DFT results

crystal	space group	system	method	remark	cell volume per atom [Å3/atom]	observed
Sc₂AlN₃	R3	-	PBEsol	-	12.2	-
PdSn₄	Ccce	-	rev-vdW-DF2	-	24.3	volume 23.55 Å³/atom (diffraction)
Ge₃SiO₈	Cmmm	-	r²SCAN+rVV10	-	9.0	-
HgZnO2	R3m	-	SevenNet-l3i5 (machine-learned potential)	-	15.2	-
Bi₂TeSe	P3m1	ε_biax = +2.25% in the (0001) plane	PBE+D3(BJ)	-	31.7	-
TaAl	Cmmm	-	PET-OMAD-S (machine-learned potential)	doubtful: it relaxed to a cell whose proportions differ from the given one's by over 8%	16.3	-
carborundum (SiC)	P3m1	-	non-SCC DFTB (tight binding)	-	10.9	SiC (R3m): volume 10.35 Å³/atom (diffraction)
EuBi₃	P4/mmm	ε_biax = -1.5% in the (001) plane	r2SCAN	-	30.9	-